Computed values

According to r²SCAN, SrNiIn4 in Cmcm, #63 has a net moment of 0.00 μB/atom.
According to r2SCAN+U, MgNiGe2O6 in R3, #146 (temperature: 300, grain: 50) has a share of the heat-carrying phonons' scattering that is by four-phonon collisions at 300 K by the Boltzmann equation in r2SCAN+U of 2.7 %, a free path beyond which half of the heat is carried at 300 K by the Boltzmann equation in r2SCAN+U of 77.1 nm and a share of the lattice thermal conductivity in r2SCAN+U at 300 K that is left in grains of 50 nm of 41.9 %.
At the r²SCAN level, As2S5 in Fdd2 shows a shear modulus of 5 GPa and a Young's modulus of 12 GPa.
According to r²SCAN, Ag3SiS4 in Pmn21, #31 (spin-orbit: if heavy) has a logarithmic mean energy of the phonons that couple in r2SCAN, with any correction for spin-orbit coupling of 7.2 meV, a London penetration depth without defects in r2SCAN, with any correction for spin-orbit coupling of 157 nm, a coherence length without defects in r2SCAN, with any correction for spin-orbit coupling of 46 nm, a spread of the superconducting gap over the Fermi surface in r2SCAN, with any correction for spin-orbit coupling of 27 % and a product of λ and the phonons' mean square energy in r2SCAN, with any correction for spin-orbit coupling of 260 meV².
According to HSE06 with spin-orbit coupling where it matters, at 300 K, LiGaS2 in Pna21 has a density-of-states mass of the holes in HSE06 of 1.17 mₑ.
At the HSE level, CaGa2S4 in P21/c, #14 shows a calculated band gap of 3.54 eV. When CaGa2S4 (orthorhombic, Fddd) is measured, the band gap is 4.2 eV.
At the r2SCAN+U, for one domain at 0 K level, SrNi2V2O8 in I41cd shows a size of the longitudinal piezoelectric coefficient d along c of 5.4 pC/N.
According to time-dependent r2SCAN, Bi3RuO7 in C2221 has a main peak of electron energy loss by TDDFT of 20.5 eV.
At the r²SCAN level, AgHg2InSe4 in Cm, #8 shows a bulk modulus of 45 GPa.
According to Meep, on r2SCAN+rVV10 with the gap of HSE06, Sr2Mn2Sb2O in P63/mmc has a wire-grid extinction ratio at 365 nm of 25.7 dB and a wire-grid transmittance at 365 nm of 66 %.
At the G0W0 from r2SCAN level, SrGaGe in P63/mmc, #194 shows a narrowing of the bands at the Fermi level by G0W0 from r2SCAN of -2 %, an occupied bandwidth by G0W0 from r2SCAN of 7.07 eV and a quasiparticle weight Z at the Fermi level by G0W0 from r2SCAN of 0.737.
According to DD-RSH-CAM with spin-orbit coupling, SrY2F8 in C2/m, #12 has a calculated excess of the least direct gap over the band gap by DD-RSH-CAM of 0.00 eV.
At the r²SCAN level, Nb2Si in I4/mcm shows a width of the hyperbolic range of photon energy of 0.00 eV, a chroma C* of 1, a lightness L* of 79, a redness a* of 1, a yellowness b* of 0.0 and a least plasma energy over polarisations of 2.98 eV.
According to r²SCAN, Sn2O(PO4)2 in C2/m, #12 has a bulk modulus of 104 GPa.
According to HSE, CdZrN2 in P3m1, #156 has a lattice thermal conductivity along a at 300 K by the Boltzmann equation in HSE06 of 8.79 W/(m K), a lattice thermal conductivity along b at 300 K by the Boltzmann equation in HSE06 of 8.79 W/(m K), a lattice thermal conductivity along c at 300 K by the Boltzmann equation in HSE06 of 6.09 W/(m K), a free path beyond which half of the heat is carried at 300 K by the Boltzmann equation in HSE06 of 18.8 nm, a mean lattice thermal conductivity with one isotope of each element at 300 K by the Boltzmann equation in HSE06 of 8.03 W/(m K) and a share of the heat-carrying phonons' scattering that is by four-phonon collisions at 300 K by the Boltzmann equation in HSE06 of 8.2 %.
According to PBE0, antiperovskite Sr3GeO in Pnma, #62 has a volume of 25.8 Å³/atom. In the lab, Sr3GeO (Pnma) shows a volume of 25.73 Å³/atom (diffraction).
According to HSE, AgZnGaS3 in C2221, #20 has a calculated least direct gap of 2.44 eV.
According to a fit to the RPA's screening (on r2SCAN's bands), Cu2MgGeSe4 in I-4, #82 has an inverse range of the screening of 1.19 Å⁻¹.
At the r²SCAN level, Dy3Ga5O12 in Ia-3d shows an energy of formation of -2.84 eV/atom.
According to r2SCAN+rVV10, the (101) Ag2CrCl6 surface in P-1, #2 has a surface energy of 0.26 J/m2.
At the Boltzmann equation in r2SCAN level, Cd2SeS in P3m1 shows a share of the lattice thermal conductivity that is tunnelling between modes at 300 K by the Boltzmann equation in r2SCAN of 0.71 %, a ratio of the lattice thermal conductivity in r2SCAN at 300 K in the best direction to that in the worst of 1, a lattice thermal conductivity in r2SCAN at 300 K in the worst direction of 8.04 W/(m K), a mean width of the phonons, as a share of their frequency, in r2SCAN at 300 K of 2.0 % and a mean lattice thermal conductivity at 300 K by the Boltzmann equation in r2SCAN of 8.05 W/(m K).
According to r2SCAN+rVV10, In6WO12 in R-3, #148 has a net moment of 0.00 μB/atom.
At the Boltzmann equation in r2SCAN level, Zn3BeS4 in R3m, #160 shows a share of the lattice thermal conductivity that is tunnelling between modes at 300 K by the Boltzmann equation in r2SCAN of 1.83 %, a ratio of the best direction's lattice thermal conductivity to the worst's at 300 K by the Boltzmann equation in r2SCAN of 1.14, a lattice thermal conductivity in its worst direction at 300 K by the Boltzmann equation in r2SCAN of 16.74 W/(m K), a mean width of the phonons, as a share of their frequency, at 300 K by the Boltzmann equation in r2SCAN of 1.16 %, a mean lattice thermal conductivity at 300 K by the Boltzmann equation in r2SCAN of 18.36 W/(m K) and a mean lattice thermal conductivity in r2SCAN at 300 K in grains of 20 nm of 3.91 W/(m K).
According to r2SCAN+rVV10, ordered W0.875Mo0.125Se2 in P-6m2, #187 has a bulk modulus of 52 GPa.